Computed values

Formula, Symmetry, Case, Theory, Remark, Result, experimental value
TaSnTe4, -, 2D slab, GGA-PBE, -, electron work function 4.9 eV, -
NbO2, "I4_1/amd, tetragonal", +3% [001] uniaxial strain, GGA-PBEsol, -, mean atomic volume 12 Å³/atom, unstrained NbO2 (I41/a): volume = 11.71 Å³/atom (diffraction)
Al, Fm-3m, -, PET-OMAD-S (machine-learned potential), -, longitudinal wave speed c_L in a polycrystal 6.884 km s⁻¹; polycrystalline transverse sound velocity 3.668 km s⁻¹; Debye temperature Θ_D from the average sound velocity 482.4 K, "longitudinal speed of sound = 6.42 km/s (approximate), transverse speed of sound = 3.111 km/s (298 K, quasi-isotropic), Debye temperature = 428 K (fcc)"
Al4Ga2PNAs4, C222, -, SevenNet-0 (machine-learned potential), without LO-TO splitting, highest-frequency Γ mode without LO–TO splitting 400 cm-1, -
M'-type YTaO4, -, "(001) biaxial strain, ε = -0.75%", GGA-PBE, -, theoretical E_g^dir 4.333 eV, "unstrained YTaO4 (C2/c): optical gap = 5.0 eV (single crystal, absorption edge from Tauc plots of polarized transmittance)"
O'3-NaNiO2, "C2/m, monoclinic", "(001) biaxial strain, ε = -2.4%", r²SCAN, -, longest center-to-vertex distance in the O coordination polyhedron 1.885 angstrom; out-of-plane strain ε_⊥ for the (001) orientation 1.573 %, -
In3Al2As3P2, R3m, -, PBE+D3(BJ), -, mean atomic volume 25 Å³/atom, -
Fe3Co2Pt, P-3m1, -, GGA-PBEsol, -, "near-Fermi-level density of states (DOS, window half-width ≈ 0.2 eV) 1.099 states/eV per atom; spin polarization around the Fermi energy -72.74 %; max. atomic spin moment m_s 2.854 μ_B", -
V2Ga4O9, "Pbam, orthorhombic", -, PBE+U, -, lattice parameter along the a axis 7.952 angstrom; unit-cell parameter b 8.116 angstrom; c-axis lattice parameter 6.107 angstrom, -
InS, C2/m, "+1% biaxial strain in the (001) plane, other dimensions held", r2SCAN0, -, theoretical E_g^dir 2.892 eV, "unstrained InS (β, orthorhombic): smallest direct gap = 2.58 eV"
GeSiAs2O, "Cc, monoclinic", "(100) biaxial strain, ε = -1.2%", PET-MAD-S 1.6 (machine-learned potential), -, energy relative to the unstrained structure 1.086 meV/atom; half-trace of the in-plane stress tensor (compression negative) -0.683 GPa, -
Li2PTaO6, "R3, rhombohedral", -, GGA-PBE, -, wavenumber of the lowest-lying optical phonon at the Brillouin zone centre (negative if imaginary) 134.3 cm-1, -